Simulation summary

According to HISS, NbCu₂ (Immm, orthorhombic) has a lowest zone-center optical phonon frequency (negative if imaginary) of 119.1 cm^-1.

According to DFT (PBEsol), CdPb4Se5 (I4/mmm) has a Hill shear modulus of 26.99 GPa, a Young's modulus (Voigt–Reuss–Hill average) of 69.14 GPa, a c11 of 87.33 GPa, a c12 of 52.36 GPa and a c13 of 16.06 GPa.

According to DFT (PBEsol), PtCuF₄ (Immm, orthorhombic) has a calculated band-gap energy of 0.00 eV.

At the SevenNet-0+D3(BJ) (machine-learned potential) level, C₇H₇ClO₄ (P1̄, triclinic) shows a mean atomic volume of 10.5 Å^3/atom. When C7H7ClO4 (P-1) is measured, the volume is 10.36 Å³/atom (120 K, diffraction).

At the r2SCAN meta-GGA level, divanadium carbide (Pnma, orthorhombic) shows a mean atomic volume of 10.8 Å^3/atom. Experiment gives V2C (Pbcn) a volume of 10.99 Å³/atom (diffraction).

According to MS1, rubidium dibromoiodide (R3̄m, rhombohedral) (+1.2% uniaxial deformation along [0001]) has a conduction-band effective mass of 0.88 m0.

According to r2SCAN meta-GGA, chalcopyrite ZnSiP2 (I-42d) (+1.6% biaxial strain in the (001) plane) has a conduction-band effective mass of 0.37 m0. Measurements on unstrained ZnSiP2 (I-42d) find an electron mass of 0.11 m_e.

At the PET-OMat-S (machine-learned potential) level, Nb₂TaMo₆ (C2/m, monoclinic) (-3% uniaxial deformation along [100]) shows a mean atomic volume of 16.4 Å^3/atom.

At the SCAN+rVV10 level, cesium tetrafluoroantimonate(III) (C2, monoclinic) (remark: doubtful) shows a hole conductivity effective mass (directional harmonic mean) of 4.825 m0.

According to DFT (PBEsol), ordered Cd₀.₂₅Hg₀.₂₅Zn₀.₅Te (Pm, monoclinic) (-2.4% (001) biaxial strain) has a conduction-band effective mass of 0.05 m0.

According to LC-ωPBE, BaAl2HfO6 (R-3) has a mean atomic volume of 14.2 Å^3/atom.

At the N12 level, MnPt₇ (I4/mmm, tetragonal) (+1.5% uniaxial deformation along [110]) shows a magnetic moment per atom of 0.58 μ_B/atom.

At the optB88-vdW level, WCu5 (P-62m) (on the lattice of WNi5) shows a DOS within ~0.2 eV of EF of 0.333 states/eV per atom.

At the SCAN level, K₄BeAsP (R3m, rhombohedral) shows a calculated band-gap energy of 1.37 eV.

According to r2SCAN meta-GGA, Y2Pt (Pnma) (+2% biaxial strain in the (100) plane) has a calculated band-gap energy of 0.00 eV.

At the SevenNet-0 (machine-learned potential) level, K₂BaTa₂O₇ (I4/mmm, tetragonal) (remark: without LO-TO splitting) shows a highest phonon wavenumber at q = 0 (without LO–TO splitting) of 769 cm^-1.